First-principles data

Formula  Symmetry  System  Method  Volume per atom [Å³ per atom]  experiment
KNaH2O2  Pm  -  MACE-MPA-0 (machine-learned potential)  15  -
tetragonal strontium stannate  -  uniaxial [001] strain of +2.25%  PET-OMat-S (machine-learned potential)  14  unstrained SrSnO3 (Pnma): volume = 13.13 Å³/atom (diffraction)
RuCo2Ni2Si10 (ruthenium cobalt nickel silicide)  R-3m  (0001) plane strained biaxially by -1%  SevenNet-0 (machine-learned potential)  13  -
alpha-Sn  Fd-3m  -  MACE-MPA-0 (machine-learned potential)  36  volume = 34.19 Å³/atom (diffraction)
ScCu2AlO4 (scandium copper aluminum oxide)  P-3m1  -  r2SCAN  11  -
ordered ZnS0.8Te0.2  I-4m2  -  Stillinger-Weber (force field)  22  -
Ge4Si3  R3m  (0001) plane strained biaxially by -3.6%  GFN1-xTB (tight binding)  22  -
ordered Al1.5Ga0.5O3  R-3  R-3-ordered, unlike-pair fraction 29%  MACE-MPA-0 (machine-learned potential)  9  -